First-principles data

a Pourbaix diagram (r2SCAN, with tabulated energies of ions and oxides) predicts that Hf2BeAl3 in R-3m (pH: 7) has a Pourbaix decomposition energy at pH 7 and 1.23 V of 8.43 eV atom⁻¹, a proportion of atoms other than O and H forming aqueous or gaseous species at 1.23 V and pH 7 of 0.00 % and a PBR based on oxygen-containing solid products (pH 7, 1.23 V) of 1.8. a Pourbaix diagram (r2SCAN, with tabulated energies of ions and oxides) gives orthorhombic C3MnSc3 in Cmcm, No. 63 (pH: 7) a Pourbaix decomposition energy at pH 7 and 1.23 V of 6.12 eV atom⁻¹, a proportion of atoms other than O and H forming aqueous or gaseous species at 1.23 V and pH 7 of 43 % and a PBR based on oxygen-containing solid products (pH 7, 1.23 V) of 1.2. a Pourbaix diagram (r2SCAN, with tabulated energies of ions and oxides) predicts that Hf3Ge2 in P4/mbm (pH: 7) has a Pourbaix decomposition energy at pH 7 and 1.23 V of 8.22 eV atom⁻¹, a proportion of atoms other than O and H forming aqueous or gaseous species at 1.23 V and pH 7 of 0.00 % and a PBR based on oxygen-containing solid products (pH 7, 1.23 V) of 1.7. a Pourbaix diagram (r2SCAN+U, with tabulated energies of ions and oxides) gives monoclinic V<sub>5</sub>O<sub>12</sub> in #14 (pH: 7) a Pourbaix decomposition energy at pH 7 and 1.23 V of 0.14 eV atom⁻¹, a proportion of atoms other than O and H forming aqueous or gaseous species at 1.23 V and pH 7 of 100 % and a PBR based on oxygen-containing solid products (pH 7, 1.23 V) of 0.0.